When MgO6Zn5 in P31m, #157 is calculated with PET-OMAD-S (machine-learned potential), the volume per atom is 12 A^3/atom.

We ran MACE-MPA-0 (machine-learned potential) on AlB2N3 in Cmc21 (-1.6% biaxial strain in the (010) plane) and found that its volume per atom is 7 A^3/atom.

When AgLi3 in I4/mmm, #139 is calculated with PBE, the volume per atom is 17 A^3/atom.

We ran r²SCAN on HfZr7N8 in C2/m and found that its volume per atom is 12 A^3/atom.

We ran PET-MAD-S 1.6 (machine-learned potential) on CrO9TeW in P3m1, #156 and found that its volume per atom is 13 A^3/atom.

When Au2Ca2Pb in P4/mbm, #127 (under uniaxial strain of +1% in the [110] direction) is calculated with PBE, the volume per atom is 26 A^3/atom. When unstrained Au2Ca2Pb (P4/mbm) is measured, the volume is 24.72 Å³/atom (293 K, diffraction).

We ran PBE+D3(BJ)-ATM on YScSi2O7 in C2 (-1% uniaxial strain along [100]) and found that its volume per atom is 12 A^3/atom.

We ran PBEsol on Hf3ZrN4 in Cmmm and found that its volume per atom is 12 A^3/atom.

When TiTa in Cmmm (+1% biaxial strain in the (010) plane) is calculated with r²SCAN, the volume per atom is 18 A^3/atom.

We ran optB88-vdW on TaMo3S5Se3 in Pm (+0.75% uniaxial strain along [001]) and found that its volume per atom is 20 A^3/atom.

We ran RPBE on CoNiSi4 in P4/nmm and found that its volume per atom is 13 A^3/atom.

When Cr3Hf2N6Zr in Amm2, #38 is calculated with PET-OMat-S (machine-learned potential), the volume per atom is 11 A^3/atom.